DFT results

| Compound | Space group | System | measured | Functional | Remark | Result |
|---|---|---|---|---|---|---|
| C12H10Cl2ZnN2O4 | No. 2 | - | - | HSE06+D3(BJ) | - | volume 10 Å³ per atom |
| ScNi3Si2 | No. 191 | on the lattice of YNi3Si2 | - | r2SCAN | - | density of states within about 0.2 eV of the Fermi level 0.680 states/eV per atom; largest spin moment on one atom 0.001 μB |
| InSnBi | No. 107 | - | - | r2SCAN | - | volume 29 Å³ per atom |
| In4Ga2Se5S | No. 156 | - | - | PET-MAD-S 1.6+D3(BJ) (machine-learned potential) | - | bulk modulus 31 GPa |
| Cr4Mg2CAs | No. 164 | - | - | HSE06 | - | density of states within about 0.2 eV of the Fermi level 0.370 states/eV per atom; spin polarisation near the Fermi level 7.17 %; largest spin moment on one atom 3.987 μB |
| CuPtNi2Al2 | No. 38 | +1.6% uniaxial strain along [001] | - | r2SCAN+rVV10 | - | volume 12 Å³ per atom |
| MnFeAu4Ga2 | P4/mmm | on the lattice of MnFePt4Ga2 | - | HSE06 | - | theoretical band gap 0.0 eV |
| Zr2Fe2GeSb | No. 122 | - | - | MACE-MPA-0 (machine-learned potential) | without LO-TO splitting | highest zone-center phonon 212 cm⁻¹ |
| Co2In3 | No. 164 | - | - | r2SCAN | doubtful; without LO-TO splitting | highest zone-center phonon 217 cm⁻¹ |
| NaAgTe | No. 67 | - | - | r2SCAN | - | electron effective mass 0.41 electron masses |
| Y3ScPt4Ag4 | No. 8 | - | - | r2SCAN+SOC | - | density of states within about 0.4 eV of the Fermi level 0.448 states/eV per atom |
| In4Bi | No. 164 | - | - | LDA | - | density of states within about 0.2 eV of the Fermi level 0.408 states/eV per atom |
| W3VS6Se2 | P3m1 | at 2 GPa | - | r2SCAN+D3(BJ) | - | volume 18 Å³ per atom |
| Cs2FeBrF6 | I4/mmm | -2.4% uniaxial strain along [110] | - | rMS-RPBEl | - | largest spin moment on one atom 2.761 μB |
| HfTi2SnS8 | P3m1 | at 2 GPa | - | B3PW91 | - | theoretical smallest direct gap 1.668 eV |
| MgZn2O3 | No. 119 | - | MgZn2O3 (alloy, P63mc): band gap = 3.99 eV (film, optical transmission) | HSE06@PBE | - | theoretical smallest direct gap 3.245 eV |
| Y2ZnSnO6 | C2/m | - | - | MGGAC | - | theoretical band gap 3.6 eV |
| V3Co4Ge2Si2 | No. 71 | - | - | PBEsol | without LO-TO splitting | highest zone-center phonon 493 cm⁻¹ |
| W3MoSi2 | No. 42 | +1% uniaxial strain along [100] | - | BEEF-vdW | - | density of states within about 0.2 eV of the Fermi level 0.649 states/eV per atom; energy relative to the unstrained cell 1.430 meV/atom; uniaxial stress, positive in tension 3.076 GPa |
| SnTe3 | No. 63 | - | - | vdW-DF-cx | doubtful: it relaxed to a cell whose proportions differ from the given one's by over 8% | formation energy -0.1 eV per atom |
| TaS2 | No. 136 | - | - | r2SCAN | - | density of states within about 0.2 eV of the Fermi level 0.450 states/eV per atom |
| Hf2OsPdP2 | No. 115 | - | - | r2SCAN | - | bulk modulus 172 GPa |
| YSc2Al2N5 | No. 160 | - | - | LAK | - | formation energy -1.6 eV per atom |
| Sr2CrTaO6 | No. 87 | - | - | PBEsol | not the ground state | onset of strong absorption (10 per μm) 2.866 eV; reflectance at 589 nm 20.77 %; refractive index at 589 nm 2.674; extinction coefficient at 589 nm 0.041; refractive index at 193 nm 1.881; extinction coefficient at 193 nm 1.377 |
| K2AgAuSe2 | No. 187 | - | - | PBEsol | - | elastic constant C44 12.91 GPa; Poisson's ratio (Hill average) 0.296; longitudinal speed of sound in a polycrystal 3.181 km/s; transverse speed of sound in a polycrystal 1.713 km/s; elastic Debye temperature 190.5 K |
| 2H-WS2 | No. 194 | +1.2% shear strain between [11-20] and [1-100] | - | r2SCAN+rVV10 | doubtful | electron effective mass 0.53 electron masses |
| CoPtNi2 | P4/mmm | - | - | PBEsol+SOC | - | density of states within about 0.2 eV of the Fermi level 1.428 states/eV per atom; largest spin moment on one atom 1.752 μB; largest orbital moment on one atom, in size 0.090 μB |
| CaSn2Bi2 | R-3m | -1% biaxial strain in the (10-10) plane | - | r2SCAN | - | strain normal to the (10-10) plane 0.659 % |
| Sb2S2Se | No. 71 | - | - | PET-OMat-S (machine-learned potential) | - | volume 28 Å³ per atom |
| Pt4Ni5 | No. 139 | +1.6% biaxial strain in the (001) plane | - | MEAM (force field) | - | volume 13 Å³ per atom |
| B4BiAsSb2 | No. 38 | +1.6% biaxial strain in the (001) plane, other dimensions held | - | r2SCAN | - | onset of strong absorption (10 per μm) 2.489 eV; reflectance at 589 nm 36.00 %; refractive index at 589 nm 3.996; extinction coefficient at 589 nm 0.111; refractive index at 193 nm 1.647; extinction coefficient at 193 nm 3.196 |
| Cu2TeBr6 | No. 148 | - | - | MACE-MPA-0+D3(BJ) (machine-learned potential) | - | shear modulus (Hill average) 8.27 GPa; Young's modulus (Hill average) 21.58 GPa; elastic constant C11 42.73 GPa; elastic constant C12 16.31 GPa; elastic constant C13 7.98 GPa; elastic constant C33 25.11 GPa |